DFT results

SiZrO$_4$ (Cmmm); revTPSS; calculated band gap 1.55 eV; vs experimental value: SiZrO4 (I41/amd): band gap = 7.1 eV (estimate from synchrotron-excited luminescence spectra)
HfZrVO6 (P3m1); PBEsol; mean atomic volume 10.0 Å^3/atom
GaP (I$\bar{4}$m2); PBE; mean density of states in a window of roughly ±0.2 eV centred on E$_F$ 0.336 states/eV per atom; Fermi-surface average of v$_F$ 11.84 10⁵ m/s; relative energy vs. the sphalerite-type polymorph 480.9 meV/atom
SrPbGeO$_4$ (P2$_1$2$_1$2$_1$), +2.25% biaxial strain in the (010) plane; PBE (remark: doubtful); m$_e$* 0.92 m_0
In$_2$GaBN$_4$ (Pm); PBE0@PBE; calculated band gap 2.38 eV
Bi$_3$InS$_3$Se$_3$ (R3m), -1% biaxial strain in the (001) plane; PET-MAD-S 1.6+D3(BJ) (machine-learned potential); strain energy per atom 1.571 meV/atom; average in-plane stress (tensile positive) -0.956 GPa
SrCrO2 (P4/mmm); PBE; largest atomic spin magnetic moment 3.048 Bohr magnetons
NiSc (Pm$\bar{3}$m), +3% biaxial strain in the (001) plane; PBEsol (remark: doubtful: the k-mesh, or the interpolation on it, may be too coarse); mean density of states in a window of roughly ±0.2 eV centred on E$_F$ 0.686 states/eV per atom
rock-salt LiCl (Fm-3m), -2% biaxial strain in the (001) plane; PBE+D4 (remark: without LO-TO splitting); top zone-centre optical mode 243 cm^-1; vs experimental value: LiCl (Fm-3m): highest zone-centre phonon = 201 cm⁻¹ (film, far-infrared transmission)
SnTe$_2$ (P6$_3$mc); PBE+D3(BJ); mean atomic volume 30.4 Å^3/atom
willemite-II Si$_3$N$_4$ (I$\bar{4}$3d), +0.5% biaxial strain in the (111) plane; SevenNet-l3i5+D3(BJ) (machine-learned potential); mean atomic volume 9.6 Å^3/atom; vs experimental value: unstrained Si3N4 (P63/m): volume = 10.39 Å³/atom (200 K, diffraction)
HfPdSe$_4$ (P2/m); PBEsol (remark: doubtful); mean density of states in a window of roughly ±0.2 eV centred on E$_F$ 0.237 states/eV per atom
MgSiAs$_2$O$_8$ (Amm2), -2% uniaxial strain along [010]; PBEsol (remark: doubtful); orientationally averaged effective hole mass (harmonic average) 3.294 m_0
monoclinic NaOH (P2$_1$/m), +0.75% biaxial strain in the (010) plane; r2SCAN; m$_e$* 0.49 m_0
CaZn$_2$ (P6/mmm); PBE+D3(BJ); calculated band gap 0.00 eV
Pb$_2$TiSnO$_6$ (Fm$\bar{3}$m); PBE; mean atomic volume 13.3 Å^3/atom
AlTaO$_4$ (Pbcn); r2SCAN; mean atomic volume 10.0 Å^3/atom; vs experimental value: volume = 10.06 Å³/atom (diffraction)
Nb$_3$Mn$_8$Al (P3m1), -2% biaxial strain in the (0001) plane; PBE; mean density of states in a window of roughly ±0.4 eV centred on E$_F$ 1.218 states/eV per atom; DOS spin polarization near E$_F$ 0.15 %; largest atomic spin magnetic moment 0.627 Bohr magnetons; strain energy per atom 12.63 meV/atom; average in-plane stress (tensile positive) -7.513 GPa
W$_5$Ni (Cmmm), at 7.5 GPa; PBEsol; mean density of states in a window of roughly ±0.2 eV centred on E$_F$ 0.782 states/eV per atom
Ru$_2$NiAl$_3$ (Cmmm), +0.75% biaxial strain in the (001) plane; PBEsol (remark: doubtful: the average over energy may be far from the value at the Fermi level itself, and can even change the other way); mean density of states in a window of roughly ±0.2 eV centred on E$_F$ 0.271 states/eV per atom
IrMoO$_5$ (Amm2); PET-OMat-S (machine-learned potential); Hill shear modulus 79.26 GPa; VRH-averaged elastic modulus E 207.3 GPa; ν$_H$ 0.307; longitudinal acoustic velocity (polycrystalline average) 6.611 km s⁻¹; speed of sound (shear waves, polycrystal) 3.486 km s⁻¹; Θ$_D$ (elastic) 488.7 K
cubic perovskite LaCoO$_3$; PW91; mean density of states in a window of roughly ±0.2 eV centred on E$_F$ 0.767 states/eV per atom; DOS spin polarization near E$_F$ -76.88 %; largest atomic spin magnetic moment 1.202 Bohr magnetons
BaPbZrNbO$_6$ (Pmmm); MACE-MPA-0 (machine-learned potential); frequency of the lowest Γ-point optical mode (negative values denote imaginary frequencies) -88.60 cm^-1
Sn$_2$S$_3$Se (Pm), +3% biaxial strain in the (100) plane; HSE06; calculated band gap 1.45 eV